With Tersoff (force field), we obtain for rhombohedral ordered Ge₀.₂Si₀.₈ (R3m, no. 160) (-1.5% uniaxial strain along [11-20]) a volume of 20.4 Å³ per atom.

With PBEsol+U, we obtain for tetragonal Hf₂LaNaO₆ (P4/mmm, no. 123) (on the lattice of NaLaTi2O6) (remark: doubtful) a hole mass (harmonic mean over directions) of 0.769 m_e.

With HSE06@PBE, we obtain for tetragonal AgB₂NaSe₄ (I422, no. 97) (at 2 GPa) a calculated band gap of 1.67 eV.

When unstrained CdS (P63mc) is measured, the shear modulus is 15 GPa, the C11 is 85.6 GPa and the C13 is 51 GPa. When unstrained CdS (greenockite, P63mc) is measured, the C12 is 50.4 GPa (single crystal, 298 K, constant electric field). When unstrained CdS (hexagonal, P63mc) is measured, the Young's modulus is 42 GPa (293 K, polycrystal average from single-crystal data). With PBE, we obtain for hexagonal CdS (P6₃mc, no. 186) (on the lattice of CdSe) a shear modulus (Hill average) of 18.38 GPa, a Young's modulus (Hill average) of 45.11 GPa, an elastic constant C11 of 53.97 GPa, an elastic constant C12 of 17.21 GPa and an elastic constant C13 of 12.10 GPa.

Calculations on IrNi2CuAl2 (P-4m2) with revPBE (remark: doubtful) yield a density of states within about 0.2 eV of the Fermi level of 0.722 states/eV per atom.

When PbTe (Fm-3m) is measured, the highest zone-centre phonon is 31.46 cm⁻¹ (rocksalt, 296 K, inelastic neutron scattering). Calculations on rock-salt PbTe with PBEsol (remark: without LO-TO splitting) yield a highest zone-center phonon of 43 cm⁻¹.

With PBEsol, we obtain for delafossite AgTaN2 (R-3m) (+1% biaxial strain in the (11-20) plane, other dimensions held) (remark: doubtful) an electron effective mass of 0.33 electron masses.

With PBEsol, we obtain for trigonal Cu₂InO₄Sc (P3̄m1, no. 164) (+2% biaxial strain in the (0001) plane) a lowest optical phonon at the zone centre (negative if imaginary) of 42.41 cm⁻¹.

Calculations on orthorhombic BaO₆PbTi₂ (Amm2, no. 38) with mBJ (remark: doubtful) yield a hole mass (harmonic mean over directions) of 1.166 m_e.

Measurements on unstrained BeO (P63mc) find a volume of 6.90 Å³/atom (diffraction). Calculations on wurtzite BeO (P63mc) (+0.8% uniaxial strain along [0001]) with Tersoff (force field) yield a volume of 7.5 Å³ per atom.

In the lab, unstrained BN (zinc blende (cubic), F-43m) shows a highest zone-centre phonon of 1056 cm⁻¹ (Raman scattering). With GFN1-xTB (tight binding), we obtain for zinc-blende BN (-1.5% uniaxial strain along [111]) (remark: without LO-TO splitting) a highest zone-center phonon of 1046 cm⁻¹.

With r2SCAN, we obtain for orthorhombic ordered Na₀.₂₅K₀.₇₅H (Pmmm, no. 47) a density of 1.468 g/cm³, a mean distance to the nearest neighbour of 2.658 Å, a lattice constant a of 3.822 Å, a lattice constant b of 5.496 Å, a lattice constant c of 7.773 Å and a mean distance from the K site to its 6 nearest neighbours of 2.768 Å.

With PBEsol, we obtain for h-FeO₃Y (P6₃/mmc, no. 194) (spins ferromagnetic) a magnetic moment of 0.79 μB per atom.

Calculations on monoclinic AsGaIn₅P₂Sb₃ (Pm, no. 6) (+3.6% shear strain between [010] and [001]) with HSE03 (remark: doubtful: the step to a band edge, which was taken from another method's bands, may not hold here) yield a calculated band gap of 0.00 eV.

With r2SCAN, we obtain for rhombohedral O₁₄SnTi₃Y₄ (R3̄m, no. 166) (+4.5% shear strain between [1-100] and [11-20]) a mean distance to the nearest neighbour of 2.024 Å, a shortest distance from Sn to its first shell of neighbours of 2.027 Å and a longest distance from Sn to its first shell of neighbours of 2.071 Å.

Calculations on monoclinic CrMo₆N₈W (Pm, no. 6) with LDA yield a calculated band gap of 0.00 eV.

With r2SCAN, we obtain for cubic ordered Hf₀.₅Zr₀.₅ (Pm3̄m, no. 221) a formation energy of 0.17 eV per atom.

With PBE, we obtain for cubic CaFeO₆PbSr (F4̄3m, no. 216) a volume of 13.3 Å³ per atom.

With LDA, we obtain for orthorhombic CoIrSi₂ (Pmn2₁, no. 31) (remark: doubtful: it includes the strain energy of another functional's geometry) a formation energy of -0.64 eV per atom.

Calculations on cubic In₂O (Pn3̄m, no. 224) with r2SCAN+D3(BJ) yield a volume of 20.9 Å³ per atom.

With PET-OMat-S (machine-learned potential), we obtain for monoclinic AlAs₂B₃Bi₂ (Cm, no. 8) (remark: without LO-TO splitting) a highest zone-center phonon of 596 cm⁻¹.

Calculations on trigonal CFe₆Hf₃Sn₂ (P3̄m1, no. 164) with revPBE (remark: doubtful: it includes the strain energy of another functional's geometry) yield a formation energy of 0.33 eV per atom.

Calculations on hexagonal CoTi (P6̄m2, no. 187) with PBEsol yield a volume of 12.9 Å³ per atom.

With r2SCAN, we obtain for AuAg2In (P-6m2) a density of states within about 0.2 eV of the Fermi level of 0.249 states/eV per atom.